With mBJ, we obtain for ordered Hf₀.₂₅Zr₀.₇₅O₂ in Amm2 a calculated width of the largest electronic gap close to EF of 5.105 eV and a calculated HOMO-LUMO energy gap ΔEHL of 5.105 eV.
With PBEsol, we obtain for the point defect Ge_Sb (6-fold site) in a sheet of Sb₂Se₃ (6.25% Ge substitution) a calculated width of the largest electronic gap close to EF of 0.466 eV and a calculated HOMO-LUMO energy gap ΔEHL of 0.086 eV.
With PBE, we obtain for InB₃Sb₄ in Pmm2 a unit-cell edge length a of 3.833 Å, a b-axis lattice constant of 8.120 Å, a unit cell dimension c of 5.648 Å, a ρ_calc of 5.991 g/cm^3, a mean NN distance of 2.375 Å and an average distance between In and its 4 nearest neighbours of 2.765 Å.
With AM05, we obtain for the point defect V_Si⁰ (next to 4 Mo, 5 Si and 1 Ta) in TaWMo₂Si₈ in Pmmm (cell size N_atoms = 24) a D(E) averaged from about 0.4 eV below to about 0.4 eV above EF of 0.349 states/eV per atom.
Calculations on the point defect Br_S in wurtzite CdS (site fraction 1/24) with r2SCAN+D3(BJ) (remark: doubtful: it includes the strain energy of another functional's geometry) yield an energy of substitution of 1.06 eV.
Calculations on the (110) facet of rock-salt SnSe in Fm3̄m (10.5 Å slab) with PBE (remark: doubtful: it includes the strain energy of another functional's geometry) yield an E_surf of 0.39 J m⁻².
Calculations on a neutral Hf-on-Zr antisite in a sheet of HfZrS4 (36-atom cell) with PBEsol yield a thickness between the outermost atoms of 2.898 Å, an average outward relaxation of the first-neighbor shell around the defect of -0.021 Å and a largest atomic shift in the host crystal of 0.022 Å.
With PET-OMat-S+D3(BJ) (machine-learned potential), we obtain for Na₂NiAlF₇ in Imma an average volume per atom of 12.0 A^3/atom.
Calculations on the point defect Cl_S (next to 2 Pd and 1 Pt) in PtPdTe₂S₂ in Pm (site fraction 1/8) with r2SCAN+rVV10 yield a D(E) averaged from about 0.4 eV below to about 0.4 eV above EF of 0.350 states/eV per atom.
With PBE, we obtain for the (110) facet of ordered PbS₀.₅Se₀.₅ in P4mm (9.2 Å slab) a calculated band gap of 0.92 eV. As measured, bulk PbS0.5Se0.5 (alloy, Fm-3m) has a band gap of 0.33 eV (300 K).
Calculations on the (001) surface of MnP-type NiSi in Pnma (11.0 Å film) with PBEsol yield an E_surf of 2.11 J m⁻².
With r2SCAN, we obtain for the (110) facet of Y₂Sc₃N₅ in I4/mmm (9.3 Å slab) an EA of 2.86 eV.
Calculations on ordered Pd₂Ge₀.₅Si₀.₅ in C2/m with PET-OMAD-S (machine-learned potential) (remark: doubtful) yield an average volume per atom of 15.5 A^3/atom.
With PBE+D3(BJ), we obtain for an atomically thin sheet of BiSbSeTe₂ in R3m (1-layer slab) (remark: doubtful) an E_vac − E_VBM of 5.16 eV.
With rVV10, we obtain for a sheet of TiSTe in P3m1 (1 layer) an E_vac − EF of 5.14 eV.
Calculations on YScAl₂N₄ in Pmmm with PET-OMat-S (machine-learned potential) yield a maximum zone-centre phonon frequency ω_max of the modelled cell of 708.7 cm^-1.
Calculations on the (100) facet of beta-Ga₂O₃ in C2/m (11.9 Å slab) with HSE06@PBE yield a calculated band gap of 3.95 eV. Experimentally, bulk Ga2O3 (β, C2/m) has an optical gap of 4.7 eV (single crystal, (100) face, UV transmission).
Calculations on the (112̄0) facet of 2H-SiC in P6₃mc (12.3 Å film with H-terminated surfaces) with PET-OMAD-S (machine-learned potential) yield a surface formation energy with respect to the bulk and H₂ molecules of -0.024 J m⁻².
Calculations on the (111) facet of fcc Ru (4.3 Å slab) with RPBE yield a calculated band gap of 0.00 eV. Experiment gives bulk Ru (P63/mmc) a band gap of 0 eV (a metal, no gap).
With PBE0@PBE, we obtain for a sheet of Sb2SeTe2 in R3m (1 layer) (remark: doubtful) an EA of 3.58 eV.
Calculations on Cs2Pb2Cl3I3 in Pmmm with MACE-MPA-0 (machine-learned potential) yield a maximum zone-centre phonon frequency ω_max of the modelled cell of 209.0 cm^-1.
Calculations on a neutral Sb vacancy (next to 1 Al and 3 Ga) in InGa3Al2Sb6 in P3m1 (36-atom cell, from the pure elements) with PBEsol (remark: doubtful) yield a defect formation enthalpy ΔHf of 2.64 eV.
With PBE, we obtain for FePd in R-3m a magnetic moment per atom of 1.61 Bohr magnetons per atom. Experiment gives Fe0.5Pd0.5 (alloy, Fm-3m) a saturation moment per atom of 1.604 μB.
With vdW-DF-cx, we obtain for the (100) surface of NbWSi4 in Cmmm (4.6 Å film) (remark: doubtful: it includes the strain energy of another functional's geometry) an E_surf of 2.51 J m⁻².
With PET-OMat-S (machine-learned potential), we obtain for a neutral H interstitial in Si2CGe in P3m1 (36-atom cell, from the pure elements) a defect formation enthalpy ΔHf of 0.79 eV.
With r2SCAN, we obtain for the (100) surface of Ga2AlAsSb2 in Imm2 (8.6 Å film) a mean NN distance of 2.549 Å, a height difference between the highest and lowest nuclei in the film of 7.023 Å and a minimum distance between any two atoms of 2.428 Å.
Calculations on the point defect Ga_Al⁰ in ordered Ga₁.₅Al₀.₅O₃ in R3 (vs. pure elements, 40 atoms/cell) with PBEsol yield a defect formation enthalpy ΔHf of 2.95 eV.
Calculations on the (010) facet of Ge₂BiSbTe₅ in Cm (12.1 Å slab) with HSE06@PBE yield an E_vac − E_VBM of 4.84 eV.
Calculations on the point defect I_S in ordered ZnSe₀.₅S₀.₅ in P4̄m2 (site fraction 1/8) with MACE-MPA-0 (machine-learned potential) yield an energy of substitution of 0.89 eV.
With PBEsol, we obtain for the point defect Sn_As (site 2 of 2) in ordered AlP₀.₂₅As₀.₇₅ in Amm2 (site fraction 1/12) a unit-cell edge length a of 3.997 Å, a b-axis lattice constant of 7.948 Å, a unit cell dimension c of 11.43 Å, a mean dopant-site bond length (CN = 4) of 2.611 Å and a per-atom volume change ΔV/V0 of 1.671 %.
Calculations on ordered TiNiGe₀.₅Si₀.₅ in P2₁/m with PBEsol (remark: doubtful: it includes the strain energy of another functional's geometry) yield a formation energy from the elements of -0.82 eV per atom.
Calculations on a neutral O vacancy (site 4 of 4) in SnGe2SiO8 in P2 (24-atom cell, from the pure elements) with PBEsol yield a defect formation enthalpy ΔHf of 4.00 eV.